Simulation summary

B19 VPt (Pmma, #51), uniaxially strained by -0.8% along [010] | PBEsol | volume 14 Å³/atom [experimental value: unstrained VPt (P4/mmm): volume = 14.08 Å³/atom (diffraction)]
B3PAsSb (Cm, #8), uniaxially strained by -0.8% along [100] | r2SCAN | volume 14 Å³/atom
K2CdZnF6 (Fm-3m, #225) | HSE06 | volume 15 Å³/atom
K2TlCl3 (Immm), +1.5% biaxial strain in the (100) plane | r2SCAN | volume 32 Å³/atom
wurtzite ZnTe (P6_3mc, #186), biaxial ε_∥ = -1.2%, (0001) plane | LDA | volume 26 Å³/atom [experimental value: unstrained ZnTe (P63mc): volume = 27.59 Å³/atom (diffraction)]
1T-TaS2, biaxial ε_∥ = +1.2%, (0001) plane | r2SCAN+D3(BJ) | volume 20 Å³/atom [experimental value: unstrained TaS2 (Fmm2): volume = 35.06 Å³/atom (diffraction)]
4H-ZnS, at p = 2.5 GPa | PET-OMat-S (machine-learned potential) | volume 20 Å³/atom [experimental value: ZnS (4-layer polytype, P63mc) at ambient pressure: volume = 19.81 Å³/atom (diffraction)]
Hg4Se2STe (Pm) | PBEsol | volume 29 Å³/atom
In2O3 (P6_3/mmc, #194), at p = 2 GPa | HSE06 | volume 13 Å³/atom [experimental value: In2O3 (R-3c) at ambient pressure: volume = 12.61 Å³/atom (diffraction)]
NaPH2 (Imm2) | PET-MAD-S 1.6 (machine-learned potential) | volume 15 Å³/atom
Co5Pt (Cmmm, #65) | r2SCAN+rVV10 | volume 12 Å³/atom
Rh3CuAl4 (P4/mmm, #123) | MACE-MPA-0 (machine-learned potential) | volume 13 Å³/atom